First-principles data

formula, space group, system, method, remark, result, experimental value
3R-molybdenum disulphide, R3m, external pressure of 2 GPa, PBE+D3(BJ), -, volume per atom 16.6 Å³ per atom, MoS2 (R3m) at ambient pressure: volume = 17.68 Å³/atom (diffraction)
SnSi2Ge3, P3m1, -, GFN1-xTB (tight binding), without LO-TO splitting, ω_max(Γ) 340 cm^-1, -
GeS2, -, sheet, DFT (PBE), -, lattice parameter a 3.511 Å; average nearest-neighbor distance 2.263 Å; thickness between the outermost atoms 2.857 Å; minimum first-shell coordination distance d_min of S 2.263 Å; longest S bond length in the first coordination shell 2.263 Å, -
Ga2AsSb, P3m1, -, PET-MAD-S 1.6 (machine-learned potential), -, ΔHf -0.30 eV/atom, -
Ge2Sb2Se2Te3, Cm, under biaxial strain of -1.5% in the (100) plane, DFT (r2SCAN), -, volume per atom 29.2 Å³ per atom, -
intermetallic ScCo4Al8, I4/mmm, under biaxial strain of +0.8% in the (110) plane, DFT (LDA), -, density of states within about 0.4 eV of the Fermi energy 0.656 states/eV per atom, -
GeBi2Te4, -, "freestanding sheet, in-plane uniaxial ε = +1.6%, ⊥ shortest lattice translation", PW91, -, electron affinity 4.12 eV, -
zinc-blende gallium phosphide, -, -, GW (G₀W₀@PBE), -, computed band gap 2.11 eV, band gap = 2.24 eV (p-type)
Pb2SbTaO6, Amm2, -, HSE06@PBE, -, computed band gap 1.14 eV, -
LuTaO4 (lutetium tantalate), P-4m2, external pressure of 3 GPa, optB88-vdW, -, computed band gap 2.13 eV, -
gold gallium telluride AuGaTe2, C2/m, -, PET-MAD-S 1.6 (machine-learned potential), doubtful: it relaxed to a cell whose proportions differ from the given one's by over 8%, bulk modulus 41 GPa, -
defect chalcopyrite cadmium gallium selenide, -, under biaxial strain of +1% in the (110) plane, HSE06@PBE, -, computed band gap 2.18 eV, "unstrained CdGa2Se4 (defect chalcopyrite, I-4): band gap = 2.43 eV (298 K)"